monoclinic CsCrF3 [C2/c]; r²SCAN+U; D_calc: 4.11 g/cm3; signed distance to the hull of all other phases (positive above): 92 meV per atom
rhombohedral NdCrOS [R-3m], transition: Néel; r²SCAN linear response; Néel temperature in the mean-field approximation (linear response): 1180 K; Weiss constant θ from linear-response Jij: -2424 K
tetragonal MnPdP [P4/nmm]; r²SCAN+rVV10; D_calc: 8.08 g/cm3; signed distance to the hull of all other phases (positive above): 46 meV per atom; cohesive energy: 4.34 eV atom⁻¹; D(EF): 0.32 per eV per atom
rhombohedral K3PrS3 [R3c], gap: HSE06, wavelength: 589, thickness: 500; PBE with independent particles and HSE06's gap, at long wavelengths; static refractive index in the independent-particle approximation: 2.10; static birefringence Δn (IPA): 0.124
trigonal Mg3Pd4Au3Sn2 [P-3m1]; r2SCAN; B0: 122 GPa
cubic RhSbSe [P213]; r²SCAN+rVV10; G: 77 GPa; Young's modulus (Y): 193 GPa
rhombohedral NiCoAl2O6 [R3]; r²SCAN+U; D_calc: 5.03 g/cm3; signed distance to the hull of all other phases (positive above): 57 meV per atom
trigonal MnTcI6 [P-31m], double counting: following, kelvin: 600; PBEsol+DMFT at 600 K, paramagnetic; band gap of the paramagnetic state from DMFT: 1.2 eV; max. long-lived local moment mz (DMFT, PM phase): 4.8 Bohr magnetons; largest unscreened (instantaneous) local moment along one axis within DMFT: 4.79 Bohr magnetons
trigonal LuFeI [P-3m1]; r²SCAN+rVV10; D_calc: 7.90 g/cm3; signed distance to the hull of all other phases (positive above): 72 meV per atom; cohesive energy: 4.31 eV atom⁻¹; D(EF): 0.31 per eV per atom
monoclinic KCu4MgV3O13 [P21/m]; r2SCAN; maximum local moment m_max: 0.66 Bohr magnetons; volume magnetization μ0M: 0.00 T; energetic preference for ferromagnetism over the lowest-lying alternative ordering: -17 meV per magnetic atom
MgVNi2Sb2 [I-42d]; PBE; D_calc: 6.79 g/cm3; signed distance to the hull of all other phases (positive above): 28 meV per atom; cohesive energy: 3.92 eV atom⁻¹; D(EF): 0.79 per eV per atom
orthorhombic nickel sulfate [Cmcm]; r²SCAN+U fit to orders, Monte Carlo; Néel temperature TN from a fit to the energies of magnetic orderings: 26 K; vs expt.: Néel temperature = 37 K (CrVO4 type)
monoclinic chromia [P21/c]; r²SCAN+U; volume per atom: 9.6 Å^3/atom; vs expt.: Cr2O3 (R-3c): volume = 9.66 Å³/atom (diffraction)
orthorhombic SrCaMn2O6 [Pmn21]; PBEsol; E_f: -2.35 eV atom⁻¹
rhombohedral NaY3Zr2C4 [R-3m]; r2SCAN; E_f: -0.53 eV atom⁻¹
tetragonal Cs3Sn2I2Cl5 [I4/mmm]; HSE06; calculated band gap Eg: 1.90 eV
Ni2BeSi2 [I4/mmm]; r2SCAN; D_calc: 5.58 g/cm3; signed distance to the hull of all other phases (positive above): 245 meV per atom; cohesive energy: 4.71 eV atom⁻¹; D(EF): 0.21 per eV per atom
MnPa2O6 [C2/c]; r²SCAN+U; E_f: -3.57 eV atom⁻¹
tetragonal LaScSb [I4/mmm]; PBE; maximum local moment m_max: 0.38 Bohr magnetons; volume magnetization μ0M: 0.00 T; magnitude of the spin polarization at the Fermi level: 0.0 %; energetic preference for ferromagnetism over the lowest-lying alternative ordering: -2 meV per magnetic atom
rhombohedral ferric oxide [R3m]; r²SCAN+U; E_f: -1.64 eV atom⁻¹; vs expt.: Fe2O3 (hematite, R-3c): formation enthalpy = -196.8 kcal/mol (298 K)
Na4AsI [I41/amd]; r2SCAN; magnetization M: 0.00 Bohr magnetons per atom
RbFeF4 [P4/mmm]; HSE06; calculated band gap Eg: 4.91 eV
tetragonal TiHg [P4/mmm]; r2SCAN; volume per atom: 18.6 Å^3/atom; vs expt.: volume = 18.29 Å³/atom (diffraction)
hexagonal MnPdGa [P63/mmc]; PBE; D_calc: 8.63 g/cm3; signed distance to the hull of all other phases (positive above): 110 meV per atom; cohesive energy: 3.74 eV atom⁻¹; D(EF): 0.67 per eV per atom
tetragonal Tl7Fe2O2Cl8 [I4/mmm]; r2SCAN; maximum local moment m_max: 3.53 Bohr magnetons; volume magnetization μ0M: 0.00 T; magnitude of the spin polarization at the Fermi level: 0.0 %
Bi2HgO6 [P-31m]; r2SCAN; magnetization M: 0.00 Bohr magnetons per atom
orthorhombic Ta3IrB6 [Pmmn]; PBE; magnetization M: 0.00 Bohr magnetons per atom
orthorhombic PbAlF5 [Cmmm]; r²SCAN+rVV10; E_f: -3.24 eV atom⁻¹
cubic ThMnCo4 [F-43m]; r2SCAN; volume per atom: 14.5 Å^3/atom
orthorhombic V3OsB4 [Pmm2]; PBE; volume per atom: 9.3 Å^3/atom
orthorhombic TlBaLaCuO5 [Aem2]; r2SCAN; magnetization M: 0.00 Bohr magnetons per atom
Y3Ni2Al2Si2 [Amm2]; r2SCAN; volume per atom: 18.2 Å^3/atom